Computed values

* GaSb2 (No. 205): MACE-MPA-0 (machine-learned potential) (remark: without LO-TO splitting) highest optical phonon frequency at Γ 149 cm-1
* B3 AlP: DFT-LDA (remark: without LO-TO splitting) highest optical phonon frequency at Γ 444 cm-1; vs observed: zone-centre TO phonon = 439.4 cm⁻¹ (zincblende, single crystal)
* cinnabar HgTe (No. 152): DFT (PBEsol) elastic stiffness c44 18.33 GPa, Poisson's ratio from the Hill-averaged bulk and shear moduli 0.296, longitudinal wave velocity of the polycrystalline aggregate 2.380 km/s, speed of sound (shear waves, polycrystal) 1.282 km/s, Debye temperature derived from elastic moduli 137.2 K; vs observed: HgTe (F-43m): Poisson's ratio = 0.344 (isotropic average of measured elastic constants), longitudinal speed of sound = 2.76 km/s (298 K); HgTe (sphalerite, F-43m): Debye temperature = 141 K
* Nb4AlC3 (No. 194), -0.75% uniaxial strain along [1-100]: r2SCAN meta-GGA average DOS within approximately ±0.4 eV of the Fermi level 0.275 states/eV per atom